Simulation summary

Within PET-OMAD-S (machine-learned potential), BaMg2Bi2 in C2/m is found to have an atomic volume of 33.4 A^3/atom. When BaMg2Bi2 (P-3m1) is measured, the volume is 33.63 Å³/atom (diffraction).
Within PBEsol, PtS in P42/mmc is found to have an arithmetic mean of the Voigt and Reuss shear moduli of 33.86 GPa, a Young's modulus (Voigt–Reuss–Hill average) of 94.48 GPa, an elastic stiffness constant C11 of 211.4 GPa, an elastic stiffness constant C12 of 66.70 GPa and an elastic stiffness constant C13 of 140.8 GPa.
Al1 Si1 Sr1 in No. 187 was studied in PBEsol, where its basal-plane resistivity due to electron-phonon scattering at 300 K equals 38.95 micro-ohm cm, its ρc (phonon-limited, 300 K) equals 105.0 micro-ohm cm, its electron-phonon coupling constant λ equals 0.790 and its 300 K electron mean free path equals 4.070 nm.
6H-SiC in P63mc (-1.5% uniaxial strain along [0001]) was studied in PBEsol, where its directionally averaged hole effective mass (harmonic mean) equals 0.516 m_e, its energy relative to the unstrained structure equals 4.074 meV per atom and its σ (uniaxial, tension positive) equals -8.220 GPa. Experimentally, unstrained SiC (6H, P63mc) has a hole mass of 1 m_e.
half-Heusler LiAlSi (-2% biaxial strain in the (110) plane) was studied in LDA, where its lowest zone-center optical phonon frequency (negative if imaginary) equals 370.1 1/cm.
vacancy-ordered double perovskite Cs2TeCl6 in Fm-3m was studied in LDA, where its CBM effective mass equals 0.58 m_e.
BV2 in P-3m1 was studied in PET-OMAD-S (machine-learned potential), where its lowest zone-center optical phonon frequency (negative if imaginary) equals 254.9 1/cm.
Within WC, Lu in P63/mmc is found to have a computed VBM–CBM gap of 0.00 eV. In experiments on Lu (P63/mmc), the band gap is 0 eV (a metal, no gap).
Within GFN1-xTB (tight binding), B2NP in Amm2 (-3% uniaxial strain along [100]) is found to have an atomic volume of 10.5 A^3/atom.
Ba1 P2 Pb2 in No. 164 was studied in LDA, where its atomic volume equals 28.9 A^3/atom.
L12 AgPt3 in Pm-3m was studied in PET-OMAD-S (machine-learned potential), where its formation energy per atom equals 0.03 eV/atom.
NiIr3 in P4/mmm was studied in LDA, where its lowest zone-center optical phonon frequency (negative if imaginary) equals 109.6 1/cm.
Within HSE06@PBE, wurtzite aluminium nitride in No. 186 (at 5 GPa) is found to have a computed minimum vertical band gap of 5.765 eV. Experiment gives AlN (wurtzite, P63mc) at ambient pressure a band gap of 6.2 eV (300 K, direct).
rock-salt LaP in Fm-3m (+1.5% uniaxial strain along [001], other dimensions held) was studied in PBE, where its DOS near EF (about ±0.2 eV) equals 0.099 states/eV per atom.
O3-NaScO2 (at 8 GPa) was studied in PBEsol (remark: doubtful; without LO-TO splitting), where its ω_max(Γ) equals 559 1/cm.
Within GLLB-SC, BN in F-43m (-2% biaxial strain in the (110) plane) is found to have a directionally averaged hole effective mass (harmonic mean) of 0.499 m_e.